| compound | symmetry | case | theory | remark | result | measured |
|---|---|---|---|---|---|---|
| TaPt2 | Cmcm | (001) surface, 4.7 Å film | HSE06 hybrid DFT | - | theoretical E$_g$ 0.00 eV | - |
| BaCu$_2$Al | - | (10$\bar{1}$0) slab, ~7 Å thick, indexed on the ordered crystal's axes | HSE06 hybrid DFT | - | theoretical E$_g$ 0.00 eV | - |
| wurtzite-derived Mg$_2$PN$_3$ | - | Co$_{\mathrm{P}}$, 1 out of 6 | DFT-LDA | - | theoretical widest band gap in the vicinity of the Fermi level 2.160 eV; theoretical occupied-unoccupied gap 0.394 eV | undoped Mg2PN3 (Cmc21): band gap 5.3 eV (powder, N K-edge X-ray emission and absorption spectroscopy) |
| Zr$_5$BN$_4$ | I4/m | Ti$_{\mathrm{Zr}}$ (next to 1 B and 5 N), 1 out of 15 | r2SCAN+D3(BJ)-ATM | - | mean density of states in a window of roughly ±0.4 eV centred on E$_F$ 0.278 states/eV per atom | - |
| Fe$_3$Al$_2$B$_2$ | Cmmm | (110) face, film 8.5 angstroms in thickness | r2SCAN meta-GGA | - | net magnetization 0.68 μB/atom | - |
| TaTe$_2$ (tantalum ditelluride) | - | vanadium on the tantalum site in a sheet, 1 out of 12 | r2SCAN meta-GGA | doubtful: the moment doesn't fit the electron count, so bands are partly filled on this k-mesh | total spin magnetic moment of the cell 11.52 Bohr magnetons; largest single-site spin moment (m$_{max}$) 1.966 Bohr magnetons | - |
| TiCu$_6$GeSe$_8$ | I$\bar{4}$m2 | I$_{\mathrm{Se}}$ (next to 3 Cu and 1 Ti), 1 out of 16 | HSEsol | - | mean density of states in a window of roughly ±0.4 eV centred on E$_F$ 0.383 states/eV per atom | - |
| Sc$_3$Se$_2$S$_2$ | C2/m | - | r2SCAN meta-GGA | - | formation energy from the elements -2.10 eV atom⁻¹ | - |